First-principles data

r2SCAN gives YNb (space group Pm-3m, No. 221) (remark: doubtful) a density of states at the Fermi energy of 1.996 states/eV per atom.
Measurements on Ni (Fm-3m) find an ordered moment of 0.62 μB (for Ni, neutron scattering). LDA gives hcp Ni (space group P63/mmc) (started as hcp) a density of states at the Fermi energy of 2.122 states/eV per atom, a Fermi-surface average of vF of 2.102 10⁵ m/s, a spin polarisation near the Fermi level of -83.70 % and a largest on-site spin moment of 0.621 μ_B.
PBEsol+SOC gives Nb a density of states at the Fermi energy of 1.469 states/eV per atom and a Fermi-surface average of vF of 5.880 10⁵ m/s.
WC gives ZrN (space group Fm-3m, No. 225) (9 GPa) a density of states at the Fermi energy of 0.324 states/eV per atom and a Fermi-surface average of vF of 10.46 10⁵ m/s.